First-principles data

ordered In$_{0.25}$Ga$_{0.5}$Al$_{0.25}$Se in #156
functional: PET-MAD-S 1.6+D3(BJ) (machine-learned potential)
remark: without LO-TO splitting
top optical phonon: 400 cm⁻¹

PbSnF2I2 in P4mm
functional: DFT (LDA)
remark: without LO-TO splitting
top optical phonon: 265 cm⁻¹

Ga3P2As in Imm2
functional: DFT-PBEsol
remark: without LO-TO splitting
top optical phonon: 370 cm⁻¹

half-Heusler yttrium platinum bismuth
functional: DFT-PBE
remark: without LO-TO splitting
top optical phonon: 155 cm⁻¹

InGaSeTe in P-6m2
functional: PBE+D3(BJ)
remark: without LO-TO splitting
top optical phonon: 276 cm⁻¹

ordered InSe$_{0.5}$S$_{0.5}$, two-dimensional crystal, -1.2% biaxial strain in its plane
functional: PET-MAD-S 1.6 (machine-learned potential)
remark: without LO-TO splitting
top optical phonon: 290 cm⁻¹

ordered Sc$_{0.75}$Al$_{0.25}$N in #123
functional: DFT-r2SCAN
remark: without LO-TO splitting
top optical phonon: 774 cm⁻¹

magnesium yttrium antimonide Mg$_3$Y$_2$Sb$_4$ in #215
functional: MACE-MPA-0 (machine-learned potential)
remark: without LO-TO splitting
top optical phonon: 232 cm⁻¹

magnesium germanium nitride (MgGeN$_2$) in #160
functional: DFT (LDA)
remark: doubtful; without LO-TO splitting
top optical phonon: 838 cm⁻¹

Li$_2$ZnAl intermetallic in #225
functional: DFT-PBE
remark: without LO-TO splitting
top optical phonon: 379 cm⁻¹

Al1 Cl3 in C2/m, +1.2% biaxial strain in the (001) plane
functional: PBE+D3(BJ)
remark: without LO-TO splitting
top optical phonon: 433 cm⁻¹

cubic cobaltosic oxide, +3% biaxial strain in the (001) plane
functional: DFT-PBE
remark: doubtful; without LO-TO splitting
top optical phonon: 590 cm⁻¹
expt.: unstrained Co3O4 (spinel, Fd-3m): highest zone-centre phonon 694 cm⁻¹ (powder, Raman spectroscopy)

Fe$_2$GeO in #65
functional: MACE-MPA-0 (machine-learned potential)
remark: doubtful: it relaxed to a cell whose proportions differ from the given one's by over 8%; without LO-TO splitting
top optical phonon: 311 cm⁻¹

CuPt-ordered GaP$_{0.5}$As$_{0.5}$ in #160
functional: PET-OMat-S+D3(BJ) (machine-learned potential)
remark: without LO-TO splitting
top optical phonon: 352 cm⁻¹

tetragonal Ru2CeSi2 in I4/mmm, tetragonal
functional: DFT-PBE
remark: without LO-TO splitting
top optical phonon: 386 cm⁻¹

TiGa in P4/mmm, on the lattice of MnGa
functional: PET-OMat-S (machine-learned potential)
remark: without LO-TO splitting
top optical phonon: 349 cm⁻¹